Simulation summary

Crystal	Symmetry	System	Functional	Remark	Mean atomic volume [Å³/atom]	experiment
KLaSn2O6	P4/mmm, No. 123	-	RPBE+D3	-	14	-
In4Al2N3P3	Cm, No. 8	-	SevenNet-l3i5 (machine-learned potential)	-	19	-
MgCd2SnO4	Amm2, No. 38	uniaxial [010] strain of -1%	MACE-MPA-0+D3(BJ) (machine-learned potential)	doubtful: it relaxed to a cell whose proportions differ from the given one's by over 8%	15	-
triiron silicide	Fm-3m, No. 225	-	PBE	-	11	volume 11.24 Å³/atom (diffraction)